Calculated properties

Compound  Symmetry  System  Method  Atomic volume [Å³ per atom]  measured
TlIn3Br4  Cmmm  -  r2SCAN+SOC  36.5  -
AlBiS2  C2/c  -  MACE-MPA-0 (machine-learned potential)  22.3  -
LuTaN2O  Pmc21  -  PET-OMat-S (machine-learned potential)  12.6  -
GaIn3As3Sb  Cm  -  HSE  28.6  -
V3Ru  Immm  -  r²SCAN  13.2  -
HfZnIn  P63/mmc  -  r²SCAN  19.0  -
AuF2  Cmce  -  vdW-DF2  16.9  -
K2GeBr4  C2/m  biaxial ε∥ = -1%, (001) plane  DFT-LDA  28.8  -
Ta2Ti2GeSi  P4mm  -  GGA-PBEsol  15.5  -
TaVC2  P4/mmm  -  DFT-LDA  9.9  -
BaIr  R-3m  -  GGA-PBEsol  35.5  -
Rb2O  P42/mnm  -  GGA-PBEsol  29.8  Rb2O (Fm-3m): volume = 25.52 Å³/atom (diffraction)
In4NAs3  P3m1  -  vdW-DF  27.9  -
In3Ni2  Immm  -  BEEF-vdW  19.3  In3Ni2 (P-3m1): volume = 17.65 Å³/atom (diffraction)
LiHTe  P21/m  -  vdW-DF3-opt2  19.6  -
Sr3Ga2SnSi  Imm2  -  PET-OMAD-S (machine-learned potential)  28.0  -